Within PBE+D3(BJ), a sheet of TiSnSe4 (space group P2/m) (1 layer) is found to have a cleavage energy of 0.41 J/m². Experiment gives HfO2 (P21/c) a volume of 11.53 Å³/atom (diffraction). rutile HfO<sub>2</sub> (space group No. 136) was studied in DFT (PBE), where its volume equals 12.9 Å³ per atom. Within PET-MAD-S 1.6 (machine-learned potential), NbWO<sub>4</sub> (space group No. 65) is found to have a bulk modulus of 254 GPa. Within DFT (PBEsol), a neutral O vacancy in ferroelectric LiTaO3 (space group R3c) (40-atom cell, from the pure elements) is found to have a formation energy of 6.60 eV. A thin film exposing the (001) face of Co<sub>2</sub>Ni<sub>2</sub>Cu (about 12 Å thick (on the ordered crystal's own axes), with Ru for the outermost Co) was studied in DFT (PBE), where its density of states within about 0.2 eV of the Fermi level equals 1.277 states/eV per atom, its spin polarisation near the Fermi level equals -39.13 % and its largest spin moment on one atom equals 1.670 μB. Within r2SCAN meta-GGA, a H<sub>i</sub><sup>0</sup> center in InAl<sub>2</sub>Sb<sub>3</sub> (space group No. 119) (30-atom cell) is found to have a net spin moment of the cell of 1 μB and a largest spin moment on one atom of 0.215 μB. The (100) surface of FeCoNi (space group I4mm) (6.1 Å film) was studied in BLYP (remark: doubtful: it includes the strain energy of another functional's geometry), where its surface energy equals 1.94 J/m². A 2D sheet of ordered InSe<sub>0.5</sub>S<sub>0.5</sub> (space group No. 160) (3 layers) was studied in r2SCAN+D3(BJ), where its mean distance to the nearest neighbour equals 2.583 Å, its height between the outermost atoms equals 21.80 Å and its mean spacing of the layers equals 8.290 Å. Within PBE+D3(BJ), a v<sub>V</sub><sup>0</sup> center (9-fold site) in β-V<sub>2</sub>O<sub>5</sub> (28-atom cell) (remark: doubtful) is found to have a net spin moment of the cell of 2.997 μB and a largest spin moment on one atom of 0.859 μB. A Bi<sub>Ru</sub> center (site 2 of 2) in PbRu<sub>3</sub>O<sub>8</sub> (space group No. 12) (1 in 6) was studied in DFT (PBEsol), where its density of states within about 0.4 eV of the Fermi level equals 0.652 states/eV per atom. Within CHGNet 0.3.0 (machine-learned potential), the (101) surface of tetragonal BaFe2As2 (space group I4/mmm) (11.4 Å film) is found to have a surface energy of 0.54 J/m². A Pb<sub>Tl</sub> center in Pt<sub>5</sub>TlSi (space group No. 123) (under +2.25% of biaxial strain in the (001) plane (on the ordered crystal's own axes), 1 in 4) was studied in revTPSS (remark: doubtful), where its density of states within about 0.4 eV of the Fermi level equals 0.394 states/eV per atom. Within HSE06 hybrid DFT, a Cr<sub>Nb</sub> center in NbWS<sub>3</sub>Se (space group No. 156) (1 in 4) is found to have a net spin moment of the cell of 2.776 μB and a largest spin moment on one atom of 2.415 μB. The (11-20) surface of BaSrZnAs2 (space group P3m1) (8.7 Å film) was studied in DFT (PBEsol), where its electron affinity equals 2.86 eV. The (100) surface of CsKH2F4 (space group I422) (14.8 Å film) was studied in PET-MAD-S 1.6 (machine-learned potential) (remark: doubtful: the cells may differ in a second way, such as a distortion that only some of them made, so their differences needn't come from the stated change), where its surface energy equals 0.13 J/m². Within WC, chalcopyrite CuInSe<sub>2</sub>(110) surface (6.1 Å film) (remark: doubtful: it includes the strain energy of another functional's geometry) is found to have a surface energy of 0.46 J/m². The (11-20) surface of GaAl4P5 (space group R3m) (3.9 Å film) was studied in DFT (PBE), where its electron affinity equals 3.75 eV. CoPdSi<sub>2</sub> (space group No. 4) was studied in SevenNet-0 (machine-learned potential), where its shear modulus (Hill average) equals 40.86 GPa and its Young's modulus (Hill average) equals 114.0 GPa. VNbO<sub>4</sub>(100) surface (space group No. 119) (3.9 Å film) was studied in DFT (PBE), where its ionization potential equals 4.71 eV. Ta<sub>2</sub>NbCN<sub>2</sub>(010) surface (space group No. 38) (9.2 Å film) was studied in DFT (PBEsol), where its work function equals 4.35 eV. hcp Re(11-20) surface (4.1 Å film) was studied in r2SCAN meta-GGA, where its density of states within about 0.2 eV of the Fermi level equals 1.044 states/eV per atom. Measurements on TiN (Fm-3m) find a work function of 4.7 eV. Within WC, the (110) surface of rock-salt TiN (space group Fm-3m) (7.4 Å film) is found to have a work function of 2.86 eV. Within PET-OMat-S (machine-learned potential), NiCuAl (space group No. 156) is found to have a formation energy of -0.15 eV per atom. A (11-20) film of SrPbCl4 (about 8 Å thick ({110} on the underlying cubic axes), with Ca for the outermost Pb) was studied in PBE0@PBE, where its ionization potential equals 7.49 eV.